compound  space group  case  method  remark  result  lab value
CaBa2F6  #139  -  vdW-DF2  doubtful  hole effective mass m_h* harmonically averaged over directions 7.468 mₑ  -
FeSi2 (iron disilicide)  #64  biaxial ε_∥ = -1%, (010) plane  DFT (r2SCAN)  -  hole effective mass m_h* harmonically averaged over directions 0.268 mₑ; energy difference ΔE with respect to the unstrained lattice 3.231 meV atom⁻¹; mean in-plane stress (negative in compression) -4.327 GPa  unstrained FeSi2 (Cmce): hole mass = 0.9 m_e (multi-band fit to Udono's measured conductivity)
KIBr2  #166  -  SCAN  -  hole effective mass m_h* harmonically averaged over directions 2.084 mₑ  -
AgSbS16F6  C2/c  at 1.5 GPa  DFT (LDA)  -  hole effective mass m_h* harmonically averaged over directions 2.179 mₑ  -
CaB4O7 (calcium tetraborate)  #63  biaxial ε_∥ = +2.4%, (001) plane  mBJ  -  hole effective mass m_h* harmonically averaged over directions 3.422 mₑ  -
Ca2BiNbO6  C2/m  -2% uniaxial strain along [010]  GLLB-SC  -  hole effective mass m_h* harmonically averaged over directions 0.627 mₑ  -
MnCN2 (manganese(II) carbodiimide)  #194  -  hybrid DFT (HSE06)  not the ground state  hole effective mass m_h* harmonically averaged over directions 0.861 mₑ; G_Hill 31.17 GPa; aggregate Young's modulus Y (VRH) 84.87 GPa; stiffness matrix element C11 133.6 GPa; stiffness matrix element C12 55.32 GPa; stiffness matrix element C13 73.85 GPa  -
Cd2Mg2SSe3  #156  -  DFT (LDA)  -  hole effective mass m_h* harmonically averaged over directions 0.363 mₑ  -
CO2 (carbon dioxide)  #205  -  SCAN+rVV10  doubtful  hole effective mass m_h* harmonically averaged over directions 3.919 mₑ  -
TeI4  I41/amd  -1.2% biaxial strain in the (001) plane  r²SCAN+D3(BJ)  doubtful  hole effective mass m_h* harmonically averaged over directions 1.499 mₑ  -
Pb4Na2Rb2SbAs3  #8  -  DFT (PBEsol)  doubtful: the gap is so narrow that the bands may be inverted  hole effective mass m_h* harmonically averaged over directions 0.398 mₑ  -
C22H14N2  P21/c  at 2 GPa  rVV10  -  hole effective mass m_h* harmonically averaged over directions 1.837 mₑ  -
3R-Lu2CCl2  -  -  TASK  doubtful  hole effective mass m_h* harmonically averaged over directions 1.123 mₑ  -
BaCa5Ir2O12  P1  -  DFT (r2SCAN)  doubtful  hole effective mass m_h* harmonically averaged over directions 4.141 mₑ  -
Hf2PbBaO6  #225  -  r²SCAN+rVV10  doubtful  hole effective mass m_h* harmonically averaged over directions 1.543 mₑ  -
Mg4HgPbSe4Te2  Cm  +3% biaxial strain in the (010) plane  DFT (r2SCAN)  -  hole effective mass m_h* harmonically averaged over directions 0.832 mₑ; energy difference ΔE with respect to the unstrained lattice 8.051 meV atom⁻¹; mean in-plane stress (negative in compression) 1.463 GPa  -
HfTlAg3S4  #215  -  BLYP  -  hole effective mass m_h* harmonically averaged over directions 0.928 mₑ; G_Hill 7.58 GPa; aggregate Young's modulus Y (VRH) 20.71 GPa; stiffness matrix element C11 44.11 GPa; stiffness matrix element C12 16.68 GPa  -
Ni2PtPdHf4Si4  #6  -  TPSS  -  hole effective mass m_h* harmonically averaged over directions 0.667 mₑ  -
InS  Pnnm  +3% uniaxial strain along [100], other dimensions held  DFT (r2SCAN)  -  hole effective mass m_h* harmonically averaged over directions 0.662 mₑ; energy difference ΔE with respect to the unstrained lattice 1.116 meV atom⁻¹; uniaxial stress σ (positive in tension) 0.529 GPa  -
C18H14N2S4  #14  biaxial ε_∥ = +1%, (100) plane  HSE06+D3(BJ)  doubtful  hole effective mass m_h* harmonically averaged over directions 5.245 mₑ  -
TaCsI6  #12  -  vdW-DF-C09  -  hole effective mass m_h* harmonically averaged over directions 0.332 mₑ  -
TiZn2Ag4GeS8  #5  in the unit cell of Ag4Zn2TiGeSe8  DFT (PBEsol)  -  hole effective mass m_h* harmonically averaged over directions 1.246 mₑ  -
Pb6H18F2N2Pd  #12  -  rVV10  -  hole effective mass m_h* harmonically averaged over directions 0.519 mₑ  -
ordered In0.5Sc0.5N  #164  -  DFT (LDA)  doubtful  hole effective mass m_h* harmonically averaged over directions 0.260 mₑ  -
CsRb2AsO4  I-42m  -  revTPSS  doubtful  hole effective mass m_h* harmonically averaged over directions 4.415 mₑ  -
CdSiCl6  #148  -  GLLB-SC  -  hole effective mass m_h* harmonically averaged over directions 1.885 mₑ  -
TaBiCa2O6  #12  -  DFT (PBEsol)  -  hole effective mass m_h* harmonically averaged over directions 0.559 mₑ; ΔE relative to Amm2 -127.6 meV atom⁻¹  -
WIn6O12  #148  under uniaxial strain of +3.6% in the [0001] direction  TPSS  -  hole effective mass m_h* harmonically averaged over directions 7.501 mₑ; energy difference ΔE with respect to the unstrained lattice 8.624 meV atom⁻¹; uniaxial stress σ (positive in tension) 6.119 GPa  -
C4H10NO5Re  #29  -  DFT (r2SCAN)  doubtful  hole effective mass m_h* harmonically averaged over directions 8.633 mₑ  -
KCN (potassium cyanide)  #160  at 5 GPa  DFT (LDA)  doubtful  hole effective mass m_h* harmonically averaged over directions 2.783 mₑ  -
CF4 (perfluoromethane)  #36  at 1 GPa  r²SCAN+D3(BJ)  doubtful  hole effective mass m_h* harmonically averaged over directions 6.371 mₑ  -
SnF4 (stannic fluoride)  #15  at 1 GPa  r²SCAN+D3(BJ)  doubtful  hole effective mass m_h* harmonically averaged over directions 2.534 mₑ  -